Mn3WO6 (manganese tungsten oxide) (space group R3, no. 146) by DFT-PBEsol => magnetic moment per atom 0.50 Bohr magnetons per atom
intermetallic Fe3Co2Pt (space group P-3m1, no. 164) by DFT (LDA) => magnetic moment per atom 1.86 Bohr magnetons per atom
HfCrC2 (hafnium chromium carbide) (space group R-3m, no. 166) by DFT-PBE => magnetic moment per atom 0.39 Bohr magnetons per atom
K2MnF4 (space group I4/mmm), -1.5% uniaxial strain along [110] by DFT-PBEsol => magnetic moment per atom 0.00 Bohr magnetons per atom
Sr2FeSeO6 (space group Fm-3m, no. 225) by DFT-PBE => magnetic moment per atom 0.41 Bohr magnetons per atom
FeNiB2 (iron nickel boride) (space group I-4m2, no. 119), (110)-plane biaxial strain: -4.5% by DFT-PBEsol => magnetic moment per atom 0.18 Bohr magnetons per atom
intermetallic CoFePd3Ni3 (space group P-4m2, no. 115) by revTPSS => magnetic moment per atom 1.02 Bohr magnetons per atom
lithium manganese arsenate (LiMnAsO4) (space group I-4, no. 82), [001] axis strained uniaxially by +1.6% by DFT-PBE => magnetic moment per atom 0.71 Bohr magnetons per atom
Ba2ScMn3O7 (space group Pmmm) by DFT (r2SCAN) => magnetic moment per atom 0.98 Bohr magnetons per atom
intermetallic FeCoPtNi (space group Pmm2, no. 25), [010] axis strained uniaxially by +0.8% by DFT (r2SCAN) => magnetic moment per atom 1.50 Bohr magnetons per atom [measured: unstrained Fe0.25Co0.25Ni0.25Pt0.25 (alloy, Fm-3m): saturation moment per atom = 1.456 μB (50 K, isothermal magnetization curve)]
intermetallic MnFe2Pd2Ni7 (space group Pmm2, no. 25), [010] axis strained uniaxially by -1.6% by TPSS => magnetic moment per atom 1.24 Bohr magnetons per atom
manganese dioxide (MnO2) (space group P42nm, no. 102), [110] axis strained uniaxially by +0.5% by mBJ => magnetic moment per atom 0.00 Bohr magnetons per atom
CrNbN2 (space group R-3m), at 10 GPa by DFT-PBEsol => magnetic moment per atom 0.44 Bohr magnetons per atom
CaCo2P2 (calcium cobalt phosphide) (space group I4/mmm, no. 139) by PBE+D2 => magnetic moment per atom 0.22 Bohr magnetons per atom
intermetallic AuNi6Al (space group P4/mmm, no. 123) by revTPSS => magnetic moment per atom 0.27 Bohr magnetons per atom
BaAgMn2F7 (barium silver manganese fluoride) (space group Imma, no. 74) by DFT (r2SCAN) => magnetic moment per atom 0.00 Bohr magnetons per atom
EuGeN2 (space group P3m1, no. 156), uniaxially strained by +2.4% along [1-100], zero transverse strain by DFT-PBEsol => magnetic moment per atom 1.67 Bohr magnetons per atom
B2 CoFe (space group Pm-3m, no. 221) by AM05 => magnetic moment per atom 2.26 Bohr magnetons per atom [measured: saturation moment per atom = 2.42 μB (magnetization)]
TlNiAlF6 (space group P-31c) by DFT (r2SCAN) => magnetic moment per atom 0.22 Bohr magnetons per atom
colquiriite-type LiCaFeF6 by DFT (r2SCAN) => magnetic moment per atom 0.56 Bohr magnetons per atom
vanadium dioxide (VO2) (space group I4/m, no. 87), P = 5 GPa by HSE03 => magnetic moment per atom 0.33 Bohr magnetons per atom
CdCl2-type cobalt dichloride by vdW-DF-cx => magnetic moment per atom 1.00 Bohr magnetons per atom
Cs6CoZnCl10 (cesium cobalt zinc chloride) (space group I-42m, no. 121) by DFT-PBEsol => magnetic moment per atom 0.17 Bohr magnetons per atom
intermetallic Fe4Co3Ni (space group P4/mmm, no. 123) by AM05 => magnetic moment per atom 2.10 Bohr magnetons per atom